A V_Zn^{0} center in BeZnO2 (I-42d) (32-atom cell) was studied in HSE06@PBE, where its calculated widest gap near the Fermi level equals 2.240 eV, its calculated gap between filled and empty levels equals 1.620 eV, its net spin moment of the cell equals 2 μB and its largest spin moment on one atom equals 0.276 μB.

Within HSE06@PBE, a neutral As-on-P antisite in Al3PAsSb (P3m1) (24-atom cell) is found to have a calculated widest gap near the Fermi level of 1.079 eV and a calculated gap between filled and empty levels of 1.079 eV.

Within r²SCAN+D4, a P_i^{0} center in In4N3P (P-43m) (32-atom cell) is found to have a calculated widest gap near the Fermi level of 0.340 eV and a calculated gap between filled and empty levels of 0.000 eV.

When undoped ZrO2 (P21/c) is measured, the band gap is 5.5 eV. A F_O center (3-fold site) in m-ZrO2 (1 in 16) was studied in WC, where its calculated widest gap near the Fermi level equals 3.619 eV and its calculated gap between filled and empty levels equals 0.000 eV.